cubic CsTlNaYCl6 (F-43m, no. 216) | optB88-vdW | theoretical lowest direct band-gap energy E_dir: 4.286 eV
orthorhombic C8H10 (Pbca, no. 61), ε_biax = -3% in the (100) plane | HSE06+D3 | theoretical lowest direct band-gap energy E_dir: 7.146 eV
monoclinic In2AlTeSe2 (Cm, no. 8), -3% biaxial strain parallel to (001), zero out-of-plane strain | HSE06+D3 | theoretical lowest direct band-gap energy E_dir: 2.040 eV | E(ε) − E(0): 16.34 meV/atom | half-trace of the in-plane stress tensor (compression negative): -3.007 GPa
orthorhombic CdP2 (Pna2_1, no. 33), 4 GPa | HSE06 hybrid DFT | theoretical lowest direct band-gap energy E_dir: 2.574 eV | directionally averaged hole effective mass (harmonic mean): 0.537 m0; vs measured: CdP2 (P43212) at ambient pressure: band gap 2.02 eV (single crystal, 293 K)
SiGeS4 (I-4), -2% biaxial strain in the (100) plane | SCAN | theoretical lowest direct band-gap energy E_dir: 3.045 eV
monoclinic Ba2TiO2S2 (P2_1/m, no. 11) | GW (G0W0@r2SCAN) | theoretical lowest direct band-gap energy E_dir: 4.674 eV
trigonal Al2B6N5P3 (P3m1, no. 156), +2% uniaxial strain parallel to [1-100] | AM05 (remark: doubtful: the gap is so narrow that the bands may be crossed or inverted) | theoretical lowest direct band-gap energy E_dir: 0.782 eV
Cu2HgSiS2TeSe (P1), -1.5% biaxial strain in the (001) plane | HSE06 hybrid DFT | theoretical lowest direct band-gap energy E_dir: 1.315 eV | E(ε) − E(0): 2.308 meV/atom | half-trace of the in-plane stress tensor (compression negative): -1.088 GPa
C16H12S2 (P21) | r2SCANh | theoretical lowest direct band-gap energy E_dir: 3.513 eV
tetragonal Pb4SnSTe4 (I4/mmm, no. 139), uniaxial ε_[001] = -2.4%, ε⊥ = 0 | HSE06 hybrid DFT | theoretical lowest direct band-gap energy E_dir: 0.594 eV
K3AlF6 (I4/m), on the lattice of Rb3AlF6 | rMS-RPBEl | theoretical lowest direct band-gap energy E_dir: 6.944 eV
trigonal SrAt2 (P-3m1, no. 164), lattice parameters set to CaAt2 values | DD-RSH-CAM | theoretical lowest direct band-gap energy E_dir: 4.717 eV
rhombohedral Ga4B3As7 (R3, no. 146) | DD-r2SCANH | theoretical lowest direct band-gap energy E_dir: 2.518 eV
trigonal PbCdS2 (P3m1, no. 156), 0.5 GPa | rSCAN | theoretical lowest direct band-gap energy E_dir: 2.089 eV
C5H13O3P (P21/c), at 1 GPa | PBEsol+D3(BJ) | theoretical lowest direct band-gap energy E_dir: 5.274 eV
C10H4N2S2 (P-1) | HSE06+D3 | theoretical lowest direct band-gap energy E_dir: 3.008 eV | directionally averaged hole effective mass (harmonic mean): 2.136 m0
tetragonal NaLaTi2O6 (P4/mmm, no. 123), -0.8% uniaxial strain parallel to [110] | PBEsol+U | theoretical lowest direct band-gap energy E_dir: 2.754 eV
tetragonal Li2MgSnTe4 (I-4, no. 82) | HSE06 hybrid DFT | theoretical lowest direct band-gap energy E_dir: 2.214 eV | directionally averaged hole effective mass (harmonic mean): 0.457 m0
C12H4I4Te2S4 (P-1) | HSE06+D3(BJ) | theoretical lowest direct band-gap energy E_dir: 1.445 eV
SrCF (C2/m), -3% biaxial strain in the (001) plane | SCAN+rVV10 | theoretical lowest direct band-gap energy E_dir: 4.213 eV
H8TiAs2F6 (P-3m1) | HSE06+D3 | theoretical lowest direct band-gap energy E_dir: 7.076 eV
Ga6As3P2Sb (Cm), +1% uniaxial strain along [001] | LC-ωPBE | theoretical lowest direct band-gap energy E_dir: 5.262 eV | median optical excitation energy: 8.595 eV
triclinic Cu2ZnTiS2Se2 (P1, no. 1) | r2SCAN meta-GGA | theoretical lowest direct band-gap energy E_dir: 1.149 eV
orthorhombic Mg3Zn2Se2Te3 (Imm2, no. 44) | DFT (PBEsol) | theoretical lowest direct band-gap energy E_dir: 1.596 eV
rhombohedral Ge6SnSe8 (R-3, no. 148), +3.6% shear, axes [1-100] and [0001] | B3PW91 | theoretical lowest direct band-gap energy E_dir: 1.333 eV
cubic SF6 (Im-3m, no. 229), 6 GPa | RS-DDH | theoretical lowest direct band-gap energy E_dir: 13.26 eV
tetragonal SnZrGe2O8 (P-42m, no. 111) | HSE06 hybrid DFT | theoretical lowest direct band-gap energy E_dir: 2.931 eV
monoclinic InGa2AlAs4 (Pm, no. 6) | PBE0@PBE | theoretical lowest direct band-gap energy E_dir: 1.614 eV
tetragonal KNaCdSnS4 (I-4, no. 82), +1.5% shear, axes [100] and [001] | DFT-LDA | theoretical lowest direct band-gap energy E_dir: 1.799 eV
TeSeO4 (Ima2), -4.5% biaxial strain in the (100) plane | HSE06 hybrid DFT | theoretical lowest direct band-gap energy E_dir: 3.999 eV
ZnSb2O6 (C2/m), at 20 GPa | HSE06 hybrid DFT | theoretical lowest direct band-gap energy E_dir: 3.198 eV | directionally averaged hole effective mass (harmonic mean): 1.133 m0; vs measured: ZnSb2O6 (P42/mnm) at ambient pressure: band gap 3.35 eV (powder, UV-vis diffuse reflectance)
tetragonal CTe2 (P4_2/mnm, no. 136) | HSE06 hybrid DFT | theoretical lowest direct band-gap energy E_dir: 2.025 eV | directionally averaged hole effective mass (harmonic mean): 0.463 m0